First-principles data

crystal & space group & case & method & remark & result & measured \\
\hline
tetragonal GeSi$_{5}$ & I$\bar{4}$m2 & -1.5% (110) biaxial strain & r2SCANh & - & calculated E$_{g}$ 1.01 eV & - \\
B2 CsCl & - & +0.5% (111) biaxial strain & DFT-PBEsol & - & volume 33.7 Å³ per atom & unstrained CsCl (Pm-3m): volume 35.04 Å³/atom (diffraction) \\
rhombohedral CdPbS$_{2}$ & R3m & - & DFT-PBE & - & formation energy from the elements -0.49 eV atom⁻¹ & - \\
ScMn6Ge6 & P6/mmm & - & DFT-PBE & - & net magnetic moment μ 0.90 Bohr magnetons per atom & - \\
monoclinic ordered Ta$_{0.5}$Nb$_{0.5}$C & C2/m & uniaxially strained by +1.6% along [001] & DFT (r2SCAN) & - & unit cell dimension a 10.45 Å; length of lattice vector b 3.153 Å; unit-cell edge length c 5.573 Å; calculated density 10.95 g/cm^3; mean NN distance 2.232 Å; shortest Ta–neighbor distance in the first coordination shell 2.221 Å & - \\
Sc2In3AlN6 & P2/m & - & vdW-DF & doubtful: it includes the strain energy of another functional's geometry & formation energy from the elements -0.75 eV atom⁻¹ & - \\
In2SbBr & P-6m2 & - & DFT-PBEsol & - & calculated E$_{g}$ 0.00 eV & - \\
hexagonal ordered Ge$_{0.75}$Si$_{0.25}$ & P6$_{3}$mc & -2.4% (0001) biaxial strain & MACE-MPA-0 (machine-learned potential) & - & elastic strain energy 14.69 meV atom⁻¹; direction-averaged in-plane stress σ$_{ip}$ (positive for tension) -4.529 GPa & - \\
zinc-blende TiC & F$\bar{4}$3m & - & DFT (LDA) & - & bulk elastic modulus 181 GPa & TiC (NaCl structure, Fm-3m): bulk modulus 242 GPa (from elastic constants) \\
rhombohedral Ni$_{3}$CoSi$_{4}$ & R3 & uniaxially strained by +2% along [0001] & DFT (r2SCAN) & - & volume 11.0 Å³ per atom & - \\
GeSi3 & Cm & -1% uniaxial strain along [001] & GFN1-xTB (tight binding) & doubtful: the gap is so narrow that the bands may be inverted & harmonic mean of the directional hole effective masses 0.409 m0 & - \\
Ag5As & R32 & +1.6% biaxial strain in the (0001) plane & PET-OMAD-S (machine-learned potential) & - & volume 17.1 Å³ per atom & - \\
AgAuY2O4 & P-6m2 & - & DFT-PBEsol & without LO-TO splitting & highest-frequency Γ mode without LO–TO splitting 668 1/cm & - \\
ZrPtAs2Cl2 & P2/m & at 4.5 GPa & r2SCAN+D3(BJ) & - & density of states N(E) averaged over approximately E$_{F}$ ± 0.2 eV 0.342 states/eV per atom & - \\
orthorhombic Ni$_{2}$CaNaF$_{7}$ & Imma & - & PBE+U & - & unit cell dimension a 7.244 Å; length of lattice vector b 7.454 Å; unit-cell edge length c 10.37 Å & - \\
GeSb2S2Te2 & Cm & - & LAK & doubtful: the gap is so narrow that the bands may be crossed or inverted & calculated minimum direct energy gap 0.151 eV & - \\
NbOCl3 & P42/mnm & -1.2% biaxial strain in the (001) plane & r2SCAN+D3(BJ) & - & lattice strain perpendicular to the (001) planes 0.081 % & - \\
Ti2WNbRu4 & Pmmm & - & PET-MAD-S 1.6 (machine-learned potential) & - & shear modulus (VRH average) 71.68 GPa; Young's modulus (Voigt–Reuss–Hill average) 191.5 GPa & - \\
tetragonal Al$_{2}$BiLuO$_{6}$ & P4/mmm & - & HSE06@PBE & - & calculated minimum direct energy gap 4.333 eV & - \\
cubic SnBaO$_{3}$ & - & uniaxially strained by -1% along [001] & DFT (r2SCAN) & - & calculated density 7.176 g/cm^3; mean NN distance 2.231 Å; shortest O–neighbor distance in the first coordination shell 2.047 Å; longest O–X distance (X = first-shell neighbor) 2.073 Å; strain averaged over the two transverse directions 0.241 % & unstrained SnBaO3 (cubic, Pm-3m): density 7.24 g/cm³ (298 K) \\
double perovskite InAgCs$_{2}$Br$_{6}$ & - & - & hybrid DFT (HSE06) & - & calculated E$_{g}$ 1.37 eV & optical gap 2.36 eV (powder, diffuse reflectance) \\
tetragonal ordered Mg$_{0.5}$Zn$_{2.5}$Sb$_{2}$ & P$\bar{4}$2m & - & DFT-PBE & - & unit cell dimension a 6.367 Å; unit-cell edge length c 6.527 Å; calculated density 5.261 g/cm^3; mean NN distance 2.757 Å; shortest Zn–neighbor distance in the first coordination shell 2.721 Å; longest Zn–X distance (X = first-shell neighbor) 2.796 Å & - \\
LiBSe2 & R3m & - & DFT-PBEsol & without LO-TO splitting & highest-frequency Γ mode without LO–TO splitting 788 1/cm & - \\
Pb3HfZr2O9 & Cmmm & - & DFT (LDA) & doubtful & harmonic mean of the directional hole effective masses 0.465 m0 & - \\